DFT results

When AlB2-type TiB2 in P6/mmm (-3% biaxial strain in the (0001) plane) is calculated with PBEsol, the lattice constant a is 2.927 Å, the cell parameter along the c axis is 3.231 Å, the volumetric mass density is 4.814 g/cm^3, the mean nearest-neighbor separation is 1.906 Å, the distance from boron to the closest atom in its first coordination shell is 1.690 Å and the first-shell B bond distance (max.) is 1.690 Å. Experiment gives unstrained TiB2 (P6/mmm) a density of 4.5 g/cm³ (pore-free). Experiment gives unstrained TiB2 (hexagonal, P6/mmm) a = 3.03, c = 3.22 Å.
When fcc Cd is calculated with r2SCAN, the lattice constant a is 4.438 Å, the volumetric mass density is 8.543 g/cm^3, the mean nearest-neighbor separation is 3.138 Å and the mean Cd–neighbor distance (12 nearest neighbors) is 3.138 Å. As measured, Cd (distorted hcp, P63/mmc) has a density of 8.64 g/cm³.
When rock-salt KI is calculated with PBEsol, the lattice constant a is 7.014 Å, the volumetric mass density is 3.196 g/cm^3, the mean nearest-neighbor separation is 3.507 Å and the mean I–neighbor distance (6 nearest neighbors) is 3.507 Å. Measurements on KI (Fm-3m) find a = 7.066 Å and a density of 3.12 g/cm³ (cubic, 298 K).
When wurtzite BP is calculated with PBEsol, the lattice constant a is 3.180 Å, the cell parameter along the c axis is 5.275 Å, the volumetric mass density is 3.005 g/cm^3, the mean nearest-neighbor separation is 1.952 Å, the distance from boron to the closest atom in its first coordination shell is 1.952 Å and the first-shell B bond distance (max.) is 1.973 Å. Experimentally, BP (diamond-like, F-43m) has a density of 2.966 g/cm³.
We ran PBEsol on ScInN2 in R3m and found that its lattice constant a is 3.489 Å, its cell parameter along the c axis is 16.88 Å, its volumetric mass density is 5.256 g/cm^3 and its mean nearest-neighbor separation is 2.104 Å.
We ran PBEsol on alpha-alane (AlH3) and found that its lattice constant a is 4.344 Å, its cell parameter along the c axis is 11.77 Å, its volumetric mass density is 1.554 g/cm^3, its mean nearest-neighbor separation is 1.725 Å, its distance from aluminum to the closest atom in its first coordination shell is 1.725 Å and its first-shell Al bond distance (max.) is 1.725 Å. Experimentally, it has a = 4.449, c = 11.804 Å (α) and a density of 1.477 g/cm³ (α).
When MgZnO2 in P3m1 (+4.5% uniaxial strain along [0001]) is calculated with PBEsol, the lattice constant a is 3.224 Å, the cell parameter along the c axis is 5.361 Å, the volumetric mass density is 4.187 g/cm^3, the mean nearest-neighbor separation is 1.982 Å, the distance from oxygen to the closest atom in its first coordination shell is 1.970 Å and the first-shell O bond distance (max.) is 2.009 Å.
We ran PBEsol on beta-Sn in I41/amd and found that its lattice constant a is 5.818 Å, its cell parameter along the c axis is 3.176 Å, its volumetric mass density is 7.335 g/cm^3, its mean nearest-neighbor separation is 3.015 Å, its distance from tin to the closest atom in its first coordination shell is 3.015 Å and its first-shell Sn bond distance (max.) is 3.176 Å. When it is measured, a = 5.83, c = 3.18 Å (tetragonal, 298 K) and the density is 7.3 g/cm³ (white tin (β, body-centred tetragonal)).
We ran PBEsol on MgAgAs-type ScAuSn (at 1.5 GPa) and found that its lattice constant a is 6.390 Å, its volumetric mass density is 9.181 g/cm^3, its mean nearest-neighbor separation is 2.767 Å, its distance from gold to the closest atom in its first coordination shell is 2.767 Å, its first-shell Au bond distance (max.) is 2.767 Å and its volumetric change is -1.399 %. Measurements on ScAuSn (MgAgAs type, F-43m) at ambient pressure find a = 6.422 Å (X-ray powder diffraction).
When YAlN2 in P3m1 (+3% biaxial strain in the (0001) plane) is calculated with PBEsol, the lattice constant a is 3.566 Å, the cell parameter along the c axis is 5.235 Å, the volumetric mass density is 4.145 g/cm^3, the mean nearest-neighbor separation is 1.991 Å, the distance from aluminum to the closest atom in its first coordination shell is 1.855 Å and the first-shell Al bond distance (max.) is 2.100 Å.
We ran PBEsol on hexagonal MoP (at 8 GPa) and found that its lattice constant a is 3.167 Å, its cell parameter along the c axis is 3.154 Å, its volumetric mass density is 7.692 g/cm^3, its mean nearest-neighbor separation is 2.415 Å, its distance from molybdenum to the closest atom in its first coordination shell is 2.415 Å and its first-shell Mo bond distance (max.) is 2.415 Å. Experiment gives MoP (WC-type hexagonal, P-6m2) at ambient pressure a = 3.226 Å (single crystal, 300 K, single-crystal X-ray diffraction). Experiment gives MoP (hexagonal, P-6m2) at ambient pressure a density of 7.34 g/cm³ (298 K).
We ran PBEsol on zinc-blende AlP (at 1.5 GPa) and found that its lattice constant a is 5.439 Å, its volumetric mass density is 2.393 g/cm^3, its mean nearest-neighbor separation is 2.355 Å, its distance from phosphorus to the closest atom in its first coordination shell is 2.355 Å, its first-shell P bond distance (max.) is 2.355 Å and its volumetric change is -1.659 %. Experimentally, AlP (cubic, F-43m) at ambient pressure has a density of 2.4 g/cm³ (300 K). Experimentally, AlP (sphalerite, F-43m) at ambient pressure has a = 5.451 Å (298 K).
When B1 ScN is calculated with PBEsol, the lattice constant a is 4.465 Å, the volumetric mass density is 4.399 g/cm^3, the mean nearest-neighbor separation is 2.233 Å and the mean N–neighbor distance (6 nearest neighbors) is 2.233 Å. Measurements on it find a = 4.498 Å (powder X-ray diffraction) and a density of 4.2 g/cm³.
When delafossite CuGaO2 (at 5 GPa) is calculated with PBEsol, the lattice constant a is 2.936 Å, the cell parameter along the c axis is 17.08 Å, the volumetric mass density is 6.459 g/cm^3, the mean nearest-neighbor separation is 1.868 Å, the distance from oxygen to the closest atom in its first coordination shell is 1.832 Å and the first-shell O bond distance (max.) is 1.975 Å. As measured, CuGaO2 (R-3m) at ambient pressure has a density of 6.034 g/cm³ (X-ray). As measured, CuGaO2 (delafossite, R-3m) at ambient pressure has a = 2.977, c = 17.171 Å.
When WC-type MoC is calculated with PBEsol, the lattice constant a is 2.890 Å, the cell parameter along the c axis is 2.807 Å, the volumetric mass density is 8.826 g/cm^3 and the mean nearest-neighbor separation is 2.181 Å. Experimentally, it has a = 2.9, c = 2.82 Å (γ, WC type, phase in sintered diamond-Mo composite, X-ray diffraction) and a density of 8.65 g/cm³ (γ, hexagonal).
We ran PBEsol on cubic Rb2Se and found that its lattice constant a is 7.956 Å, its volumetric mass density is 3.297 g/cm^3, its mean nearest-neighbor separation is 3.445 Å and its mean Se–neighbor distance (8 nearest neighbors) is 3.445 Å. In the lab, Rb2Se (Fm-3m) shows a = 8.01 Å (cubic) and a density of 3.22 g/cm³ (cubic, 298 K).